DFT results

We ran PBE on CaCd$_{2}$P$_{2}$ (calcium cadmium phosphide) (P$\bar{3}$m1) and found that its computed lowest direct bandgap is 0.809 eV. Measurements on it find a band gap of 1.58 eV (powder, photoluminescence).
When zinc-blende ZnS (under biaxial strain of +3% in the (001) plane, other dimensions fixed) is calculated with PBEsol, the effective mass of electrons is 0.16 mₑ. When unstrained ZnS (zincblende, F-43m) is measured, the electron mass is 0.34 m_e (average mass at zone centre).
We ran PBEsol on AlBN$_{2}$ (P$\bar{4}$m2) and found that its crystallographic density D$_{x}$ is 3.389 g/cc, its mean NN distance is 1.693 Å, its unit cell dimension a is 2.796 Å, its unit cell dimension c is 4.126 Å and its average B-site bond length (4 nearest neighbors) is 1.643 Å.
We ran optB88-vdW on Ti3AlC (Pm-3m) (-2.25% biaxial strain in the (001) plane) and found that its computed band gap E$_{g}$ is 0.00 eV.
When AlBP$_{2}$ (P3m1) is calculated with PBEsol, the Hill-averaged shear modulus G$_{H}$ is 72.01 GPa, the Young's modulus E in the Hill approximation is 176.9 GPa, the elastic constant C$_{11}$ is 201.4 GPa, the elastic constant C$_{12}$ is 48.99 GPa and the elastic constant C$_{13}$ is 46.55 GPa.
When TiOs (Pm-3m) (on the lattice of HfOs) is calculated with PET-MAD-S 1.6 (machine-learned potential), the longitudinal sound speed in the polycrystalline material is 4.650 km/s, the isotropic aggregate V$_{S}$ is 2.546 km/s and the elastic-constant Debye temperature T$_{D}$ is 328.1 K.
We ran PBEsol on the Ba-In compound BaIn$_{4}$ (I4/mmm) and found that its bulk resistivity × MFP, c direction is 52.95 10⁻¹⁶ Ω m².
We ran PBEsol on GaAlN$_{2}$ (gallium aluminum nitride) (P4/mmm) (external pressure of 20 GPa) and found that its unit cell dimension a is 2.860 Å, its unit cell dimension c is 4.048 Å, its crystallographic density D$_{x}$ is 6.253 g/cc, its mean NN distance is 2.023 Å, its shortest Al–X distance (X in the first shell) is 2.023 Å and its largest Al–ligand distance in the first coordination shell is 2.024 Å.
When chalcopyrite AgAlS2 (I-42d) is calculated with PBEsol, the crystallographic density D$_{x}$ is 3.995 g/cc, the mean NN distance is 2.324 Å, the unit cell dimension a is 5.627 Å, the unit cell dimension c is 10.45 Å and the average Al-site bond length (4 nearest neighbors) is 2.262 Å. In the lab, it shows a density of 3.94 g/cm³ (chalcopyrite) and a = 5.695, c = 10.26 Å (chalcopyrite).
When B$_{2}$NP (P3m1) (ε$_{biax}$ = +0.75% in the (0001) plane) is calculated with GFN1-xTB (tight binding), the effective mass of electrons is 0.68 mₑ.
We ran PBE+D4 on MgZn$_{2}$Se$_{3}$ (magnesium zinc selenide) (I$\bar{4}$m2) and found that its effective mass of electrons is 0.12 mₑ.
We ran PBEsol on the Ta-Mo compound TaMo (P4/nmm) (superlattice with 4/4 periodicity) and found that its basal-plane ρ$_{e}$-ph at room temperature is 7.611 μΩ·cm, its c-axis resistivity due to electron-phonon scattering at room temperature is 13.10 μΩ·cm, its electron-phonon coupling constant λ is 0.444 and its 300 K electron mean free path is 9.751 nm.